When PbSr3O4 (space group Pm-3m, No. 221) is calculated with DFT (PBEsol), the mean clamped-ion dielectric constant is 6.121, the mean long-wavelength refractive index is 2.474 and the ne − no is 0.000. We ran DFT (PBEsol) on Bi3Ca3As2PSe2S (space group P1, No. 1) (remark: doubtful) and found that its mean clamped-ion dielectric constant is 14.48 and its mean long-wavelength refractive index is 3.805. We ran DFT (PBEsol) on Na4Ag2SbBi (space group Amm2) (remark: doubtful) and found that its mean clamped-ion dielectric constant is 15.48 and its mean long-wavelength refractive index is 3.934. When ZnMg5GeO8 (space group Immm, No. 71) is calculated with DFT (PBEsol), the mean clamped-ion dielectric constant is 3.363 and the mean long-wavelength refractive index is 1.834. We ran DFT (PBEsol) on Hg4SrZn3O8 (space group R-3m) (remark: doubtful) and found that its mean clamped-ion dielectric constant is 6.030 and its mean long-wavelength refractive index is 2.456. When Mg2BrI3 (space group Pm) is calculated with DFT-LDA, the mean clamped-ion dielectric constant is 3.981, the mean long-wavelength refractive index is 1.995 and the lowest zone-centre optic mode frequency (negative when imaginary) is 66.65 cm⁻¹. We ran DFT (PBEsol) on HgLiFrS2 (space group I-4m2, No. 119) (remark: doubtful) and found that its mean clamped-ion dielectric constant is 5.990 and its mean long-wavelength refractive index is 2.447. When B6Sb (space group R-3m) is calculated with DFT (PBEsol), the mean clamped-ion dielectric constant is 8.554 and the mean long-wavelength refractive index is 2.925. When CoPTe (space group P213) is calculated with DFT (PBEsol) (remark: doubtful), the mean clamped-ion dielectric constant is 30.28 and the mean long-wavelength refractive index is 5.503. In experiments on MgMoO4 (C2/m), the refractive index is 1.83 (powder, at 589 nm, middle principal value, grain immersion in white light). When wolframite-type magnesium molybdate is calculated with DFT-LDA, the mean clamped-ion dielectric constant is 4.709 and the mean long-wavelength refractive index is 2.170. We ran DFT (PBEsol) on VSrSbO6 (space group Cm, No. 8) and found that its mean clamped-ion dielectric constant is 4.605 and its mean long-wavelength refractive index is 2.146. We ran DFT (PBEsol) on In2GaScN4 (space group Pm, No. 6) (remark: doubtful) and found that its mean clamped-ion dielectric constant is 7.097 and its mean long-wavelength refractive index is 2.664. We ran DFT (PBEsol) on Sr3BaO8 (space group Immm, No. 71) and found that its mean clamped-ion dielectric constant is 3.457 and its mean long-wavelength refractive index is 1.859. When Li4Si2Se3S3 (space group P1, No. 1) is calculated with DFT (PBEsol), the mean clamped-ion dielectric constant is 4.962 and the mean long-wavelength refractive index is 2.228. When half-Heusler NiHfSi is calculated with DFT (PBEsol) (remark: doubtful), the mean clamped-ion dielectric constant is 19.63 and the mean long-wavelength refractive index is 4.430. When TlSbTeO6 (space group P312, No. 149) is calculated with EV93, the mean clamped-ion dielectric constant is 3.496, the mean long-wavelength refractive index is 1.870 and the ne − no is -0.081. When ZnPbTe2 (space group R3m, No. 160) is calculated with N12 (remark: doubtful), the mean clamped-ion dielectric constant is 9.854 and the mean long-wavelength refractive index is 3.139. We ran DFT (PBEsol) on Zn4Si3GeO12 (space group P-1, No. 2) and found that its mean clamped-ion dielectric constant is 4.241 and its mean long-wavelength refractive index is 2.059. When HgP2 (space group Pna21) is calculated with GAM, the mean clamped-ion dielectric constant is 11.26 and the mean long-wavelength refractive index is 3.355. When V2RbCsN4 (space group F-43m, No. 216) is calculated with DFT (PBEsol) (remark: doubtful), the mean clamped-ion dielectric constant is 18.77 and the mean long-wavelength refractive index is 4.332. When HgCs2ClBr3 (space group Immm, No. 71) is calculated with PBEsol+D3(BJ), the mean clamped-ion dielectric constant is 3.592 and the mean long-wavelength refractive index is 1.895. We ran DFT (PBEsol) on Hg8N4I3Cl (space group P-3m1, No. 164) (remark: doubtful) and found that its mean clamped-ion dielectric constant is 6.149 and its mean long-wavelength refractive index is 2.480. We ran N12 on SnRhZrLi (space group F-43m, No. 216) and found that its mean clamped-ion dielectric constant is 18.32, its mean long-wavelength refractive index is 4.280 and its ne − no is 0.000. We ran DFT (PBEsol) on LuSbO4 (space group P4/nbm, No. 125) and found that its mean clamped-ion dielectric constant is 4.973 and its mean long-wavelength refractive index is 2.230. When TlCsO2 (space group R-3m, No. 166) is calculated with DFT (PBEsol) (remark: doubtful), the mean clamped-ion dielectric constant is 5.686 and the mean long-wavelength refractive index is 2.385. We ran r²SCAN+D3(BJ)-ATM on Sc2HfSiO7 (space group Cm) and found that its mean clamped-ion dielectric constant is 3.561 and its mean long-wavelength refractive index is 1.887. We ran DFT (PBEsol) on Zr2GeSiO8 (space group P2/m, No. 10) and found that its mean clamped-ion dielectric constant is 4.767 and its mean long-wavelength refractive index is 2.183. We ran DFT (PBEsol) on In5Al3O12 (space group Imm2, No. 44) and found that its mean clamped-ion dielectric constant is 4.689 and its mean long-wavelength refractive index is 2.165. We ran DFT (PBEsol) on NbTaSr2N2O4 (space group I4, No. 79) (remark: doubtful) and found that its mean clamped-ion dielectric constant is 6.407 and its mean long-wavelength refractive index is 2.531. We ran DFT (PBEsol) on K4Cs2IBr5 (space group Cmmm, No. 65) and found that its mean clamped-ion dielectric constant is 2.654 and its mean long-wavelength refractive index is 1.629. When Al4GaNAs4 (space group Cm, No. 8) is calculated with r²SCAN+D3(BJ)-ATM (remark: doubtful), the mean clamped-ion dielectric constant is 8.847 and the mean long-wavelength refractive index is 2.974. We ran GAM on SnTiPb2O6 (space group P4/mmm, No. 123) and found that its mean clamped-ion dielectric constant is 6.964, its mean long-wavelength refractive index is 2.639 and its ne − no is 0.042.